LiCa2RhH5 in P4/mmm
functional: r²SCAN
formation energy: -0.61 eV/atom

LuNbGe in P4/nmm
functional: r²SCAN
remark: the magnetic order is undecided
magnetic moment: 0.21 μB per atom

NaTh2B3N6 in P-1
functional: r2SCAN+rVV10
formation energy: -1.46 eV/atom

Fe7Co3Al10 in P2/m, (11-4) face
functional: PBEsol
work function φ: 4.73 eV

HfTcO4 in P2/c
functional: r²SCAN
magnetic moment: 0.00 μB per atom

CoAlCrBSe6 in P3
functional: r2SCAN+rVV10
remark: the magnetic order is undecided
maximum local magnetic moment: 3.16 Bohr magnetons
spontaneous magnetization: 0.17 T
Fermi-level spin polarization magnitude: 32 %
magnetic energy difference ΔE = E_other − EFM (lowest-energy other order): 0.0 meV per magnetic atom

Y4MnN5 in I4/m
functional: r²SCAN
remark: the magnetic order is undecided
magnetic moment: 0.00 μB per atom

LaMnHfO5 in C2
functional: r2SCAN+U
remark: the magnetic order is undecided
maximum local magnetic moment: 3.53 Bohr magnetons
spontaneous magnetization: 0.48 T
Fermi-level spin polarization magnitude: 100 %
magnetic energy difference ΔE = E_other − EFM (lowest-energy other order): 0.0 meV per magnetic atom

TaFeSi in Pnma
functional: PBEsol
compression modulus: 252 GPa

Th2Mn2In in Cmmm
functional: r²SCAN
density ρ: 9.38 g/cc
decomposition energy (negative if stable): 47 meV per atom
E_coh: 4.29 eV/atom
density of states at the Fermi level: 0.91 per eV per atom

Al9P in P4/m
functional: r²SCAN
formation energy: 0.06 eV/atom

TaNb4Mn4P4 in I4/m, (310) face
functional: r²SCAN
surface energy γ: 2.21 J m-2

MnWO4 in P2/c
functional: r2SCAN+U
density ρ: 7.22 g/cc
decomposition energy (negative if stable): -96 meV per atom
lab value: density = 7.25 g/cm³ (huebnerite)

Ga5C in Aem2
functional: r²SCAN
cell volume per atom: 17.6 Å³/atom

V3O4 in I41/amd
functional: HSE06
average altermagnetic splitting ⟨ΔE⟩ from HSE06: 0.047 eV

FeCoSi in C2/m, (001) face
functional: r²SCAN
surface energy γ: 2.33 J m-2

KFeCrV2O8(OH) in P21/m
functional: r²SCAN
cell volume per atom: 12.8 Å³/atom

Co3Si in Cmcm, (010) face
functional: PBEsol
work function φ: 4.84 eV

Ba4TiTa3O12 in Im-3m
functional: r²SCAN
magnetic moment: 0.00 μB per atom

Li2NiN in P-3m1
functional: r²SCAN
formation energy: -0.41 eV/atom

LiMn2In in Fm-3m
functional: r²SCAN
maximum local magnetic moment: 4.19 Bohr magnetons
spontaneous magnetization: 0.00 T
Fermi-level spin polarization magnitude: 0.00 %
magnetic energy difference ΔE = E_other − EFM (lowest-energy other order): -119 meV per magnetic atom

InSb in Pnnm
functional: r2SCAN+rVV10
cell volume per atom: 33.6 Å³/atom
lab value: InSb (F-43m): volume = 33.85 Å³/atom (diffraction)

ZnWO4 in P2/c
functional: r2SCANh
formation energy: -2.13 eV/atom
lab value: formation enthalpy = -1231 kJ/mol (298 K, Kubaschewski's thermochemical tables)

LaTiVO6 in P-1
functional: r²SCAN
formation energy: -3.25 eV/atom